Computed values

| Formula | Space group | System | Functional | Volume [A^3/atom] | experiment |
|---|---|---|---|---|---|
| ScFeAl2 | Cmcm | magnetic moments reversed on every other (001) plane | PBEsol | 15.6 | - |
| NaAgTa2N4 | P1 | at 4 GPa | CHGNet 0.3.0 (machine-learned potential) | 14.9 | - |
| NaAg2AlF6 | Fm-3m | pressurized to 4.5 GPa | r2SCAN | 11.6 | - |
| Ta3Sn | Pm-3n | at 6 GPa | MACE-MPA-0 (machine-learned potential) | 18.0 | Ta3Sn (Pm-3n) at ambient pressure: volume 18.36 Å³/atom (diffraction) |
| Ca8Co | Fm-3m | - | PET-OMat-S (machine-learned potential) | 37.9 | - |
| CrCo2Se4 | C2/m | - | SevenNet-l3i5 (machine-learned potential) | 17.5 | - |
| SrCaIrAuIn4 | P1 | +2% biaxial strain parallel to (001) | PET-MAD-S 1.6 (machine-learned potential) | 24.2 | - |
| NbIr2 | C2/m | - | MACE-MPA-0 (machine-learned potential) | 15.5 | - |